First-principles data

compound, space group, system, experiment, theory, remark, result
Ta2W3Ti2, R-3m, on the lattice of Ta2W3Mo2, -, optB88-vdW, -, "near-Fermi-level density of states (DOS, window half-width ≈ 0.2 eV) 1.269 states/eV per atom"
CaMgZnAl, F-43m, -, -, DFT (PBEsol), without LO-TO splitting, highest optical phonon frequency at Γ 257 cm^-1
SiGeO4, Pnc2, -, -, r²SCAN+D3(BJ)-ATM, -, εs 12.1
Nb3Ru2Mo2, R-3m, -, -, hybrid DFT (HSE06), -, calculated band gap Eg 0.00 eV
CoRh₃Se₈, "R3̄m, #166", -, -, rVV10, -, volumetric mass density 6.539 g cm⁻³; average distance from each atom to its closest neighbor 2.458 Å; cell length a 7.217 Å; lattice parameter c 16.88 Å; average distance from the Se site to its 3 nearest neighbors 2.495 Å
Ag₂CdSSiTe₃, "Cm, #8", -, -, B3LYP, -, "calculated direct gap Eg,dir 1.328 eV"
Ag₂BeS₄Sn, "I4̄2m, #121", -, -, DFT (r2SCAN), -, cell length a 5.251 Å; lattice parameter c 12.27 Å; volumetric mass density 4.632 g cm⁻³; average distance from each atom to its closest neighbor 2.277 Å
MgO₃Zn₂, "Immm, #71", -, -, DFT (LDA), doubtful: it includes the strain energy of another functional's geometry, enthalpy of formation -2.08 eV atom⁻¹
AgAl₂C₂Cl₈CuO₂, "P1, #1", -0.75% [010] uniaxial strain, -, r²SCAN+D3(BJ), without LO-TO splitting, highest optical phonon frequency at Γ 2200 cm^-1
hexagonal close-packed lead, -, hexagonal close-packed starting structure, volume 29.31 Å³/atom (diffraction), MEAM (force field), -, average volume per atom 30.3 Å^3/atom
HgMgS₄Zn₂, "R3m, #160", +1.2% biaxial strain parallel to (0001), -, PET-MAD-S 1.6+D3(BJ) (machine-learned potential), -, min. optical phonon freq. at Γ (imag. as negative) 27.86 cm^-1
La₂MgO₆Si, "R3̄, #148", -, -, SCAN0, -, calculated band gap Eg 6.55 eV